DFT results

At the r²SCAN level, Ge3Si3N8 (Imm2) (+3% biaxial strain in the (001) plane, other dimensions held) (remark: doubtful) shows a strain energy E_s of 31.08 meV/atom.
At the SevenNet-0 (machine-learned potential) level, FeNiTi2O6 (R3, rhombohedral) (remark: without LO-TO splitting) shows an ω_max(Γ) of 601 cm-1.
At the PBEsol level, MgAg6 (I4/mmm, tetragonal) (+1% strain along the [100] axis, no transverse cell relaxation) shows an average nearest-neighbour interatomic distance of 2.863 angstrom, a minimum first-shell coordination distance d_min of Mg of 2.870 angstrom and a maximum distance from Mg to its first-shell neighbors of 2.956 angstrom.
At the MACE-MPA-0 (machine-learned potential) level, Si5Ge3 (P-43m) shows a cell volume per atom of 21.4 Å3/atom.
According to r²SCAN, Pb6Se3TeS2 (P2, monoclinic) has a cell volume per atom of 29.7 Å3/atom.
At the PBE level, W3TiS2Se6 (Pm) (remark: doubtful: it includes the strain energy of another functional's geometry) shows a formation energy per atom of -0.66 eV/atom.
Experimentally, ZnS (P63mc) has a volume of 19.81 Å³/atom (diffraction). At the PBE+D3(BJ) level, wurtzite ZnS (P63mc) shows a cell volume per atom of 19.4 Å3/atom.
At the PBE0@PBE level, a sheet of As2Se3 (-1.2% uniaxial strain in its plane, at right angles to a shortest lattice vector) shows a computed lowest direct bandgap of 1.945 eV.
At the PET-OMat-S (machine-learned potential) level, In2NTe (R-3m, rhombohedral) shows an isotropic shear modulus μ (Hill approximation) of 19.64 GPa, a VRH Young's modulus of 54.19 GPa, an elastic modulus C11 of 103.7 GPa, an elastic modulus C12 of 76.03 GPa, an elastic modulus C13 of 46.56 GPa and an elastic modulus C33 of 128.5 GPa.
In experiments on CoBr2 (hexagonal, P-3m1), the ordered moment is 2.8 μB (for Co, neutron diffraction). At the LDA level, CdI2-type cobalt(II) bromide (ferromagnetic (0001) planes stacked antiferromagnetically) shows a max. atomic spin moment m_s of 2.207 μ_B and a total energy with respect to the ferromagnetically initialised solution of -39.60 meV per Co atom.
At the r²SCAN level, Sn6SSe3Te2 (C2/m, monoclinic) (-2.4% (001) biaxial strain) shows a computed E_gap of 0.00 eV.
According to PBE0, NaLaSn2O6 (P4/mmm) (at 12 GPa) has a computed lowest direct bandgap of 5.163 eV.
At the LDA level, SnSi3O8 (P2/m) (Pm order) (remark: doubtful: it includes the strain energy of another functional's geometry) shows an energy relative to the P2/m ordering of 0.010 meV/atom.
At the PBEsol level, InGaMgO4 (R3m, rhombohedral) (+1% strain applied along the [0001] axis) shows a strain averaged over the two transverse directions of -0.294 %.
According to mBJ, ordered Sc0.5In0.5N (P4/mmm, tetragonal) has a computed E_gap of 1.59 eV.
At the PBEsol level, ordered Mn3Ga0.5Al0.5 (Cmmm, orthorhombic) (+2.4% biaxial (001) strain at constant perpendicular cell length) (remark: doubtful) shows a strain energy E_s of 13.67 meV/atom.
According to PBEsol, CdCoO2 (P-4m2) (remark: not the ground state) has a cell volume per atom of 13.4 Å3/atom.
According to LDA, ordered Hf1.5Ti1.5C2 (P3m1, trigonal) has a DOS within ~0.2 eV of E_F of 0.403 states/eV per atom.
Experiment gives BN (F-43m) a band gap of 6.17 eV (cubic, single crystal, indirect, derived from free exciton emission, cathodoluminescence). At the GW (G0W0@PBE) level, c-boron nitride shows a computed E_gap of 6.07 eV.
At the PBEsol level, Y2ScAlO6 (I4/m, tetragonal) (pressurized to 4 GPa) shows an electron band mass of 0.79 m₀.
At the r²SCAN level, Au3NbSe4 (P-43m, cubic) shows a cell volume per atom of 27.8 Å3/atom.
At the CHGNet 0.3.0 (machine-learned potential) level, Li2TaSbO6 (R-3, rhombohedral) shows an elastic modulus C44 of 90.06 GPa, a Hill-averaged Poisson ratio of 0.247, a longitudinal wave velocity of the polycrystalline aggregate of 5.965 km/s, a v_t (polycrystal) of 3.456 km/s and a Debye characteristic temperature from elastic data of 515.3 K.
At the LAK level, zinc-blende Si0.5Ge0.5 (F-43m, cubic) shows a computed lowest direct bandgap of 2.246 eV.
According to TPSS, ordered Hf0.5Zr0.5O2 (P4/mmm, tetragonal) (remark: doubtful: it includes the strain energy of another functional's geometry) has a formation energy per atom of -3.51 eV/atom.
At the r2SCAN+D3(BJ) level, TiSiP2I2 (Pm) shows a formation energy per atom of -0.44 eV/atom.
At the LAK level, GePbCSn (P3m1, trigonal) (remark: doubtful: it includes the strain energy of another functional's geometry) shows a formation energy per atom of 0.83 eV/atom.
According to PBEsol+D3, AlB3N3P (Pmm2) (at 4.5 GPa) (remark: doubtful) has a directionally averaged hole effective mass (harmonic mean) of 0.919 m₀.
At the r²SCAN level, NaLiMg2F6 (Amm2, orthorhombic) (pressurized to 2.5 GPa) shows an electron band mass of 0.59 m₀.
According to LDA, Ca2TaSnO6 (P4/mmm) has a DOS within ~0.2 eV of E_F of 0.432 states/eV per atom.
At the PW91 level, ScGaAl2N4 (P-42m, tetragonal) shows a directionally averaged hole effective mass (harmonic mean) of 2.326 m₀.
Experimentally, Si3N4 (P63/m) has a formation enthalpy of -828 kJ/mol, or -1.226 eV/atom (powder, 298.15 K, fluorine combustion calorimetry). At the PBEsol level, beta-Si3N4 (P63/m) shows a formation energy per atom of -1.22 eV/atom.
At the PBEsol+D3(BJ) level, InGaAl2Sb4 (P3m1, trigonal) (P3m1 atomic arrangement with 40% mixed pairs) (remark: doubtful: so small a gap may close between the k-points) shows a computed E_gap of 0.03 eV.